Simulation summary

Sc2PBr in #123, pressurized to 8 GPa / PET-MAD-S 1.6 (machine-learned potential) / volume: 17.2 Å³ per atom
Ca3Zn6As3BiP2 in P31m, +0.8% uniaxial strain along [11-20] / DFT (PBE) / energy relative to the unstrained cell: 0.390 meV/atom / uniaxial stress, positive in tension: 0.803 GPa
Mn4ZnO8 in #12 / revPBE / energy of formation: -1.66 eV per atom
ScB5N6 in P3m1 / MACE-MPA-0 (machine-learned potential) / elastic constant C11: 577.0 GPa / elastic constant C12: 151.5 GPa / elastic constant C13: 143.3 GPa / elastic constant C33: 608.6 GPa / elastic constant C44: -192.1 GPa
CuIn5Se8 in #111, biaxially strained by +2% in the (001) plane, cell otherwise fixed / PET-OMAD-S (machine-learned potential) / energy relative to the unstrained cell: 4.427 meV/atom / mean in-plane stress, positive in tension: 1.245 GPa
Mo4Se7S, sheet / DFT (PBE) (remark: doubtful: it includes the strain energy of another functional's geometry) / energy of formation: -0.65 eV per atom
Al4P3As in R3m / PET-MAD-S 1.6 (machine-learned potential) (remark: without LO-TO splitting) / top optical phonon: 467 cm⁻¹
β-tin nitride in #176 / DFT (PBEsol) (remark: doubtful) / energy of formation: 0.22 eV per atom
Ba2LaCu3O7 in Pmmm, +3% uniaxial strain along [001] / DFT (PBEsol) / lattice constant a: 3.822 Å / lattice constant b: 3.896 Å / lattice constant c: 12.02 Å / density: 6.644 g/cm³ / mean distance to the nearest neighbour: 2.092 Å / shortest distance from La to its first shell of neighbours: 2.497 Å [experimental value: Ba2LaCu3O7 (Pmmm): a = 3.897, b = 3.934, c = 11.791 Å (X-ray powder diffraction, on the paper's own axes)]
Mg3CoSi2O8 in Pmc21 / DFT (PBEsol) (remark: doubtful) / density of states within about 0.4 eV of the Fermi level: 0.260 states/eV per atom / spin polarisation near the Fermi level: -99.96 %
TiSiC2 in #156 / r2SCAN meta-GGA / mean electron mass: 0.74 electron masses
rubidium hexaiodostannate in #225, biaxially strained by +2.4% in the (001) plane, cell otherwise fixed / DFT (PBE) / energy relative to the unstrained cell: 2.552 meV/atom / mean in-plane stress, positive in tension: 0.349 GPa
ReO3-type tungsten(VI) oxide, under uniaxial strain of +1% in the [001] direction / DFT (PBE) (remark: without LO-TO splitting) / top optical phonon: 547 cm⁻¹
HfW2S3Se3, 2D form / DFT (PBEsol) (remark: doubtful) / electron affinity: 5.35 eV
In3AlP4 in I212121 / PET-OMat-S (machine-learned potential) / energy of formation: -0.33 eV per atom
In4GaAs5 in I-4m2 / DFT (PBE) (remark: without LO-TO splitting) / top optical phonon: 233 cm⁻¹ [experimental value: In0.8Ga0.2As (alloy, F-43m): highest zone-centre phonon 250 cm⁻¹ (far-infrared reflectivity)]
Ga2PAs in #160, same cell size and shape as In2PAs / DFT-LDA / lowest optical phonon at the zone centre (negative if imaginary): 76.97 cm⁻¹
cubic perovskite cesium lead bromide, [001]–[110] shear strain: +1.5% / DFT (PBE) / mean distance to the nearest neighbour: 3.250 Å / shortest distance from Cs to its first shell of neighbours: 4.228 Å / longest distance from Cs to its first shell of neighbours: 4.273 Å
SrSnO3 in R-3, on the lattice of CdSnO3 / PBE0@PBE / calculated band gap: 5.74 eV [experimental value: unstrained SrSnO3 (perovskite, Pnma): optical gap 4.06 eV]
cubic SrRuO3 in Pm-3m / DFT-LDA (remark: doubtful) / net moment: 0.21 μB per atom [experimental value: SrRuO3 (perovskite): saturation moment per atom 0.32 μB (approximate, ground state)]
InGa3Te4 in #156, under uniaxial strain of +1.5% in the [1-100] direction / PBE+D3 / energy relative to the unstrained cell: 1.239 meV/atom / uniaxial stress, positive in tension: 0.827 GPa
Cd4S3Se in #156 / PET-OMAD-S (machine-learned potential) / volume: 25.6 Å³ per atom
AgBiO2 in C2/m, +2.4% uniaxial strain along [001], other dimensions held / DFT-LDA / calculated band gap: 0.86 eV
WMo3Te8 in #25, -0.8% (010) biaxial strain / DFT-LDA / calculated band gap: 0.73 eV
Ga4Sb2AsP in #111 / DFT (PBE) / bulk modulus: 54 GPa
TaNbO4 in #113 / LAK / calculated band gap: 0.00 eV
HfZrSn2Se8, 2D form, in-plane uniaxial ε = +1.2%, ⊥ shortest lattice translation / MACE-MPA-0 (machine-learned potential) / energy relative to the unstrained cell: 0.899 meV/atom / uniaxial stress, positive in tension: 0.551 N/m
chalcopyrite copper indium diselenide, -1% (001) biaxial strain / DFT (PBE) / energy relative to the unstrained cell: 1.040 meV/atom / mean in-plane stress, positive in tension: -0.593 GPa
α-quartz SiO2 in P3221 / PW91 / calculated smallest direct gap: 6.064 eV [experimental value: SiO2 (P42/mnm): optical gap 8.75 eV (single crystal, 290 K, optical absorption threshold)]
matlockite-type PbFI / MACE-MPA-0 (machine-learned potential) / volume: 29.4 Å³ per atom [experimental value: volume 26.33 Å³/atom (293 K, diffraction)]
BeFeCo2 in P4/mmm / DFT (PBEsol) / volume: 9.8 Å³ per atom
bismuth sodium titanate in #12 / DFT (PBE) (remark: doubtful) / hole mass (harmonic mean over directions): 1.294 m_e